DFT results

Within B3LYP, Cs2AgSbCl6 double perovskite (Fm-3m) is found to have a unit-cell edge length a of 10.995 Å. As measured, it has a = 10.664 Å (213 K, diffraction).
matlockite-type PbBrF was studied in r²SCAN+D3, where its computed energy gap equals 2.97 eV.